Computed values

DFT (r2SCAN) run on ordered CuBr₀.₂₅Cl₀.₇₅ in P4̄3m (remark: doubtful) finished: εs = 7.1
DFT (PBEsol) run on calcium lead hafnium oxide (CaPbHf₂O₆) in Pmm2 (remark: doubtful) finished: effective mass of electrons = 0.87 m₀
revPBE+D3(BJ) run on BeZn2S2Se in Imm2, (010) surface, 5.6 Å film (remark: doubtful: it includes the strain energy of another functional's geometry) finished: surface formation energy = 0.86 J/m2
DFT (r2SCAN) run on tantalum titanium carbide (Ta₃TiC₄) in Pm3̄m finished: mean density of states in a window of roughly ±0.4 eV centred on EF = 0.291 states/eV per atom
DFT (PBEsol) run on Hf5GaSn3 in P63/mcm finished: lattice parameter a = 8.538 Å, length of lattice vector c = 5.754 Å; vs lab value: a = 8.556, c = 5.786 Å (single crystal, single-crystal X-ray diffraction)
PBE+D4 run on ordered AlAs₀.₅Sb₀.₅ in Pmn2₁ finished: formation energy = -0.25 eV/atom
r2SCAN+D3(BJ) run on ordered MoS₀.₅SeTe₀.₅ in P2₁/m, 2D sheet, 2L finished: ionization energy = 5.47 eV
DFT (r2SCAN) run on intermetallic Ag₅CuSn₂ in Pm, substitutional Sb on the Sn site (site 2 of 2), on 1 of 8 sublattice sites (remark: doubtful: it includes the strain energy of another functional's geometry) finished: energy of substitution = 0.19 eV
PET-OMAD-S (machine-learned potential) run on thallium tungsten chloride (Tl₂WCl₆) in Fm3̄m, (111) facet, 17.4 Å thick film finished: surface formation energy = 0.07 J/m2
DFT (PBE) run on zinc-blende aluminium nitride (110) surface, 9.3 Å thick film finished: surface formation energy = 2.22 J/m2
PBE+D3(BJ) run on ScAgP2S6 in P-31c, sheet, 1 layer finished: calculated direct band gap = 1.994 eV
DFT (PBEsol) run on beta-cobalt metal finished: V/N = 10.4 Å^3/atom; vs lab value: volume 11.13 Å³/atom (291 K, diffraction)